Computed values

AcUS4 (C2/c) by r2SCAN+rVV10 -> volume per atom 26.4 Å^3/atom
Mg6Au10Zn (P-31m) by r²SCAN -> volume per atom 17.7 Å^3/atom
NaSrFeF6 (P2_12_12_1) by r2SCAN+U -> volume per atom 14.4 Å^3/atom [experiment: volume 14.51 Å³/atom (diffraction)]
UHg2 (P6/mmm) by r²SCAN -> volume per atom 23.9 Å^3/atom [experiment: volume 23.00 Å³/atom (diffraction)]
La2RhIr3Si4 (P-4m2) by r²SCAN -> volume per atom 17.6 Å^3/atom
MoP2O7 (C2/c) by r2SCAN+U -> volume per atom 12.6 Å^3/atom [experiment: MoP2O7 (Pa-3): volume 12.53 Å³/atom (diffraction)]
Sc2ZrFe9 (R-3m) by r²SCAN -> volume per atom 14.2 Å^3/atom
MnRhIrAl (F-43m) by r²SCAN -> volume per atom 13.7 Å^3/atom
ordered SrMg0.5Zn1.5In2 (P-4m2) by r²SCAN -> volume per atom 24.6 Å^3/atom
Tl3Ho3US8 (R-3m) by r2SCAN+rVV10 -> volume per atom 27.2 Å^3/atom
Sc2IrPt (Fm-3m) by r²SCAN -> volume per atom 17.1 Å^3/atom
Rb2AgInF6 (Fm-3m) by r²SCAN -> volume per atom 17.7 Å^3/atom
YHfRh2 (P4/mmm) by r²SCAN -> volume per atom 18.4 Å^3/atom
RbNaVI6 (P312) by r2SCAN+U+rVV10 -> volume per atom 42.2 Å^3/atom
Y5Br8 (C2/m) by r2SCAN+rVV10 -> volume per atom 31.4 Å^3/atom
Hf2TiNi2 (Immm) by r²SCAN -> volume per atom 16.4 Å^3/atom
ScTiCoIr (F-43m) by r²SCAN -> volume per atom 15.2 Å^3/atom
KGdSeS (R3m) by r2SCAN+rVV10 -> volume per atom 27.6 Å^3/atom
C9H24Al2N2 (P2/c) by r2SCAN+rVV10 -> volume per atom 8.5 Å^3/atom
Ba2Cu(AsO4)2 (P-1) by r²SCAN -> volume per atom 15.3 Å^3/atom
Sr2Au2Sn (Immm) by r²SCAN -> volume per atom 27.5 Å^3/atom
CaMg(SO4)2 (P-3m1) by r²SCAN -> volume per atom 12.3 Å^3/atom
Pb2ScUS6 (P2_1/c) by r²SCAN -> volume per atom 24.3 Å^3/atom
AgBi2SbS5 (Cmc2_1) by r2SCAN+rVV10 -> volume per atom 24.5 Å^3/atom